DFT (r2SCAN) run on Ir3Ge in Fm-3m (remark: without LO-TO splitting) finished: top optical phonon = 145 cm⁻¹
MACE-MPA-0 (machine-learned potential) run on Pb3TaZr2O9 in P-3m1, trigonal (remark: without LO-TO splitting) finished: top optical phonon = 732 cm⁻¹
PET-MAD-S 1.6 (machine-learned potential) run on ordered YP0.2As0.8 in Immm, orthorhombic (remark: without LO-TO splitting) finished: top optical phonon = 267 cm⁻¹
PET-OMat-S (machine-learned potential) run on ε-FeSi in P213, at 4 GPa (remark: without LO-TO splitting) finished: top optical phonon = 480 cm⁻¹ [experimental value: FeSi (cubic B20, P213) at ambient pressure: highest zone-centre phonon 436 cm⁻¹ (Raman scattering)]